Simulation summary

* CeRu4Sn6 (001) (space group I-42m), thickness t = 9.7 Å: PBEsol WF 4.65 eV
* B-type Gd2O3, scandium incorporated on the gadolinium sublattice (ScGd) (site 1 of 3), 16.7% Sc substitution: DD-RSH-CAM calculated maximum bandgap in the neighbourhood of the Fermi energy 6.168 eV, calculated occupied-unoccupied gap 6.168 eV, total spin moment ms of the cell 35 Bohr magnetons, maximum site-projected spin moment 6.983 Bohr magnetons [measured: Gd2O3 (C2/m): optical gap = 5.1 eV (roughly, at an unstated temperature, by electron energy-loss spectroscopy, on a thinned polycrystal)]
* Hf2Zr2S5Te3, As substituting for S (site 3 of 5) in a sheet, 1 in 15: r2SCAN near-Fermi-level density of states (DOS, window half-width ≈ 0.4 eV) 0.121 states/eV per atom
* D019 Fe3Ga (space group P63/mmc), Ni substituting for Fe, 1 in 18: MACE-MPA-0 (machine-learned potential) ΔE_sub -0.22 eV